Calculated properties

Q: What does PET-OMAD-S (machine-learned potential) give for CaCdAsBr in Pmm2, #25 (pressure: 2 GPa)?
A: The volume is 24.0 Å³/atom.

Q: What does PBE+U give for Rb4YCoO5 in Cmcm, #63?
A: The volume is 20.3 Å³/atom.

Task: estimate the SevenNet-0 (machine-learned potential) result for Ge3Sb2Se3Te3 in C2/m, #12.
Answer: volume 28.8 Å³/atom

Q: What does GGA-PBEsol give for Cd2PI in R3m, #160 (uniaxial strain ε = +2% along [1-100])?
A: The volume is 30.9 Å³/atom.

Q: What does GGA-PBEsol give for LaFe2Pb2 in I4/mmm?
A: The volume is 22.4 Å³/atom.

Task: estimate the GGA-PBEsol result for Cs2SiP2 in Ibam, #72 (uniaxial strain ε = -1% along [010]).
Answer: volume 31.7 Å³/atom
In experiments on unstrained Cs2SiP2 (Ibam), the volume is 32.66 Å³/atom (diffraction).

Task: estimate the MACE-MPA-0+D3(BJ) (machine-learned potential) result for MgLu2S4 thiospinel (Fd-3m symmetry before optimization).
Answer: volume 22.9 Å³/atom
In the lab, it shows a volume of 23.44 Å³/atom (diffraction).

Q: What does PET-OMat-S (machine-learned potential) give for Nb3V2N5 in Amm2, #38 (-1% isotropic strain within the (100) plane)?
A: The volume is 10.0 Å³/atom.

Q: What does GGA-PBEsol give for Tl3AsSe3 in R3m, #160?
A: The volume is 27.8 Å³/atom.
Experiment gives it a volume of 28.50 Å³/atom (diffraction).

Q: What does GGA-PBEsol give for Pb2FeNbO6 in P4/mmm (-1.6% biaxial strain in the (001) plane)?
A: The volume is 12.3 Å³/atom.

Q: What does PBE+D3(BJ) give for alpha-Na2CO3?
A: The volume is 12.2 Å³/atom.
As measured, Na2CO3 (C2/m) has a volume of 11.52 Å³/atom (diffraction).

Task: estimate the PET-MAD-S 1.6 (machine-learned potential) result for InSn in P63/mmc, #194.
Answer: volume 28.9 Å³/atom